Calculated properties

When Sr2RhVO6 [Fm-3m] is calculated with PBE+U, the lattice parameter a is 7.838 Å.

We ran GGA-PBEsol on γ-Nb4N3 (-2.4% biaxial strain in the (001) plane) and found that its lattice parameter a is 4.248 Å, its length of lattice vector c is 8.662 Å, its ρ is 8.790 g cm⁻³, its average nearest-neighbour interatomic distance is 2.124 Å, its smallest first-neighbour distance of nitrogen is 2.124 Å and its longest N–neighbour distance in the first coordination sphere is 2.175 Å. In experiments on unstrained Nb4N3 (γ, I4/mmm), a = 4.386, c = 8.683 Å. In experiments on unstrained NbN0.75 (alloy, γ, I4/mmm), the density is 8.32 g/cm³ (pycnometric).

When AgCu2Sn [F-43m] is calculated with r²SCAN, the lattice parameter a is 6.332 Å, the ρ is 9.253 g cm⁻³ and the average nearest-neighbour interatomic distance is 2.742 Å.

We ran PBE+U on Co2LiF7 [C2/c, No. 15] and found that its lattice parameter a is 17.03 Å, its b-axis length is 4.870 Å, its length of lattice vector c is 5.490 Å and its angle between the a and c axes of the conventional cell is 91.30 deg.

When W3CsO9 [P6/mmm, No. 191] (at 7.5 GPa) is calculated with GGA-PBEsol, the lattice parameter a is 7.322 Å, the length of lattice vector c is 3.787 Å, the ρ is 7.823 g cm⁻³, the average nearest-neighbour interatomic distance is 2.002 Å, the smallest first-neighbour distance of cesium is 3.265 Å and the longest Cs–neighbour distance in the first coordination sphere is 4.122 Å.

When W2Mo2S3Te5 [Pm] is calculated with r2SCAN+D3(BJ), the lattice parameter a is 5.835 Å, the b-axis length is 3.389 Å, the length of lattice vector c is 13.98 Å, the ρ is 7.779 g cm⁻³, the average nearest-neighbour interatomic distance is 2.533 Å and the angle between the a and c axes of the conventional cell is 92.05 deg.

When TiWO4 [Cmmm, No. 65] (at 7.5 GPa) is calculated with GGA-PBEsol, the lattice parameter a is 6.576 Å, the b-axis length is 6.792 Å, the length of lattice vector c is 2.814 Å, the ρ is 7.814 g cm⁻³, the average nearest-neighbour interatomic distance is 1.950 Å and the smallest first-neighbour distance of titanium is 1.948 Å.

When β-PbO2 [P42/mnm] (+1.6% uniaxial strain along [110]) is calculated with GGA-PBE, the lattice parameter a is 5.136 Å, the length of lattice vector c is 3.416 Å, the ρ is 8.816 g cm⁻³, the average nearest-neighbour interatomic distance is 2.204 Å, the smallest first-neighbour distance of lead is 2.199 Å and the longest Pb–neighbour distance in the first coordination sphere is 2.251 Å. In the lab, unstrained PbO2 (rutile, P42/mnm) shows a = 4.958, c = 3.388 Å. In the lab, unstrained PbO2 (tetragonal, P42/mnm) shows a density of 9.375 g/cm³ (293 K).

We ran GGA-PBEsol on Mo5Nb2 [Fmmm, No. 69] (-1% uniaxial strain along [100]) and found that its lattice parameter a is 3.132 Å, its b-axis length is 4.510 Å, its length of lattice vector c is 31.34 Å, its ρ is 9.988 g cm⁻³, its average nearest-neighbour interatomic distance is 2.698 Å and its smallest first-neighbour distance of molybdenum is 2.672 Å.

We ran GGA-PBEsol on Zr3PbO4Cl6 [Fm-3m, No. 225] (at 12 GPa) and found that its lattice parameter a is 11.93 Å, its ρ is 5.924 g cm⁻³, its average nearest-neighbour interatomic distance is 2.363 Å and its mean Cl-site bond distance (CN = 2) is 2.566 Å.

We ran r²SCAN on ordered Sn0.5Si0.5O2 [P21/c, No. 14] and found that its lattice parameter a is 5.269 Å, its b-axis length is 4.537 Å, its length of lattice vector c is 5.284 Å, its ρ is 5.960 g cm⁻³, its average nearest-neighbour interatomic distance is 1.818 Å and its angle between the a and c axes of the conventional cell is 111.6 deg.

When Ge3Sb4 [P31c, No. 159] is calculated with GGA-PBEsol, the lattice parameter a is 11.15 Å, the length of lattice vector c is 7.881 Å, the ρ is 5.519 g cm⁻³ and the average nearest-neighbour interatomic distance is 2.692 Å.

We ran GGA-PBE on V2Ti2WC5 [R3m, No. 160] (+1.6% biaxial strain in the (0001) plane) and found that its lattice parameter a is 3.069 Å, its length of lattice vector c is 36.70 Å, its ρ is 7.347 g cm⁻³, its average nearest-neighbour interatomic distance is 2.143 Å, its smallest first-neighbour distance of carbon is 2.091 Å and its longest C–neighbour distance in the first coordination sphere is 2.187 Å.

When CrNdO3 [Pm-3m, No. 221] is calculated with GGA-PBEsol, the lattice parameter a is 3.789 Å, the ρ is 7.454 g cm⁻³ and the average nearest-neighbour interatomic distance is 2.052 Å. Measurements on it find a = 3.89 Å (diffraction). Measurements on CrNdO3 (perovskite, Pnma) find a density of 7.088 g/cm³ (from unit-cell volume).

We ran GGA-PBE on Ba2Ru2N3F3 [Fmm2] (-1.6% uniaxial strain along [100]) and found that its lattice parameter a is 7.632 Å, its b-axis length is 14.10 Å, its length of lattice vector c is 7.255 Å, its ρ is 4.898 g cm⁻³, its average nearest-neighbour interatomic distance is 2.230 Å and its smallest first-neighbour distance of ruthenium is 1.740 Å.

We ran r2SCAN+D3(BJ) on CuF2 [Pbca, No. 61] (+1% uniaxial strain along [100]) and found that its lattice parameter a is 4.711 Å, its b-axis length is 5.042 Å, its ρ is 5.207 g cm⁻³, its average nearest-neighbour interatomic distance is 1.901 Å, its smallest first-neighbour distance of fluorine is 1.901 Å and its longest F–neighbour distance in the first coordination sphere is 1.908 Å. When unstrained CuF2 (P21/c) is measured, the density is 4.85 g/cm³.